Computed values

formula, symmetry, case, method, remark, result, experiment
Al2Cu, Immm, "B substituting for Al, 1 in 18", DFT (LDA), doubtful: it includes the strain energy of another functional's geometry, substitution energy 1.21 eV, -
ordered Cd₀.₅Zn₀.₅In₂O₄, "F4̄3m, No. 216", "neutral Zn on the In site, relative to the pure elements, supercell of 28 atoms", PBE+D3(BJ), doubtful: it includes the strain energy of another functional's geometry, formation energy 2.30 eV, -
TaNbN2, P-6m2, "W substituting for Ta, 1 in 8", LAK, -, density of states within about 0.4 eV of the Fermi level 0.073 states/eV per atom, -
LiAg2Cd, Fm-3m, "neutral Ag-on-Cd antisite, 32-atom cell, from the pure elements", SevenNet-0 (machine-learned potential), -, formation energy 0.23 eV, -
AgTi₂, "I4/mmm, No. 139", "(001)-oriented surface, t_film = 17.8 Å", DFT (PBE), -, density of states within about 0.2 eV of the Fermi level 1.290 states/eV per atom, -
NbNBr, P3m1, "sheet, 2 layers", DFT (LDA), -, calculated band gap 0.00 eV, -
MoN₂Ti, "P6̄m2, No. 187", "neutral missing Mo atom, relative to the pure elements, supercell of 36 atoms", DFT (PBE), -, formation energy 2.74 eV, -
Cd₂HgS₂Se, "P3m1, No. 156", "(112̄0)-oriented surface, t_film = 6.3 Å", hybrid DFT (HSE06), -, ionization energy 6.20 eV, -
Heusler Co₂SnTi, "Fm3̄m, No. 225", "(110)-oriented surface, t_film = 8.5 Å", DFT (LDA), doubtful, work function 4.54 eV, -
B20 AlPt, "P2₁3, No. 198", "(001)-oriented surface, t_film = 9.8 Å", DFT (PBE), -, density of states within about 0.2 eV of the Fermi level 0.297 states/eV per atom, -
ordered ZnSe₀.₅Te₀.₂₅S₀.₂₅, "I4̄2m, No. 121", "(100)-oriented surface, t_film = 8.5 Å", WC, -, electron affinity 3.96 eV, -
C₂SiTi, "P6₃mc, No. 186", "(101̄0)-oriented surface, t_film = 14.0 Å", DFT (LDA), -, ionization energy 5.02 eV, -
monoclinic zirconia, "P2₁/c, No. 14", "(001)-oriented surface, t_film = 10.4 Å", DFT (LDA), -, electron affinity 4.02 eV, ZrO2 (phase not stated): electron affinity 2.4 eV
epsilon-dititanium nitride, "P4₂/mnm, No. 136", "neutral O interstitial defect, Ti-rich environment, 24 atoms per supercell", DFT (LDA), doubtful: it includes the strain energy of another functional's geometry, formation energy -4.34 eV, -
LiO₂Ti, "I4₁/amd, No. 141", "neutral Li on the Ti site, relative to the pure elements, supercell of 32 atoms", PET-OMat-S (machine-learned potential), -, formation energy 0.17 eV, -
cadmium tin arsenide (CdSnAs₂), "R3̄m, No. 166", "(112̄0)-oriented surface, t_film = 7.9 Å", DFT (PBEsol), -, surface energy 0.59 J/m², -
β′-molybdenum trioxide, "P2₁/c, No. 14", "neutral missing Mo atom (site 1 of 2), 32-atom supercell", DFT (r2SCAN), -, calculated widest gap near the Fermi level 0.883 eV; calculated gap between filled and empty levels 0.883 eV, "undoped MoO3 (orthorhombic layered, Pnma): band gap 3.0 eV"
ordered In₀.₅Ga₀.₅S, "R3m, No. 160", "two-dimensional (2D) nanosheet, 1L nanosheet", PBE0@PBE, -, calculated band gap 3.58 eV, -
Ga3PAs2, P63mc, "(10-10) surface, 6.8 Å film", DFT (PBEsol), -, electron affinity 3.95 eV, -
Mg3ZnSi4N8, R-3m, -, SevenNet-l3i5 (machine-learned potential), -, formation energy -0.79 eV per atom, -
Sn2PbGeSi4O16, Cm, -, DFT (r2SCAN), -, mean distance from Ge to its 6 nearest neighbours 1.906 Å; mean distance from Pb to its 6 nearest neighbours 2.101 Å, -
Fe2CoNi2, I4/mmm, "(110) surface, 7.0 Å film", DFT (PBE), -, magnetic moment 1.67 μB per atom, -
IrO₄Ti, "Cmmm, No. 65", "neutral Ir on the Ti site, 24-atom supercell", DFT (PBE), -, density of states within about 0.4 eV of the Fermi level 0.369 states/eV per atom, -
1T-TaS2, P-3m1, "sheet, 2 layers", DFT (PBE), -, density of states within about 0.2 eV of the Fermi level 0.480 states/eV per atom, -
C₄Nb₂TaTi, "P2/m, No. 10", "neutral missing Ta atom, 32-atom supercell", DFT (r2SCAN), -, density of states within about 0.4 eV of the Fermi level 0.264 states/eV per atom, -
C₂ScV, "R3̄m, No. 166", "(112̄0)-oriented surface, t_film = 4.6 Å", WC, -, density of states within about 0.2 eV of the Fermi level 0.582 states/eV per atom, -
B₂CoFe₂Ni, "Fmm2, No. 42", "(110)-oriented surface, t_film = 3.6 Å", DFT (PBE), -, mean distance to the nearest neighbour 1.966 Å; distance between the film's outermost nuclei 2.520 Å; shortest distance between two atoms 1.812 Å, -
CaN₂Ru, "R3m, No. 160", "neutral missing Ca atom, relative to the pure elements, supercell of 28 atoms", PET-MAD-S 1.6 (machine-learned potential), -, formation energy 2.65 eV, -
ordered NiGe₀.₅Si₀.₅, "Pmn2₁, No. 31", "(010)-oriented surface, t_film = 15.7 Å", DFT (PBEsol), -, density of states within about 0.2 eV of the Fermi level 0.424 states/eV per atom, -
Ca₃F₈Mg, "Immm, No. 71", -, PET-MAD-S 1.6+D3(BJ) (machine-learned potential), -, volume 14.4 Å³ per atom, -
Bi₂Sb₄Se₆Te₃, "C2/m, No. 12", -, PET-MAD-S 1.6+D3(BJ) (machine-learned potential), -, bulk modulus 36 GPa, -
CdMnSSe, "R3m, No. 160", "(112̄0)-oriented surface, t_film = 5.7 Å", SevenNet-l3i5 (machine-learned potential), not the ground state, surface energy 0.46 J/m², -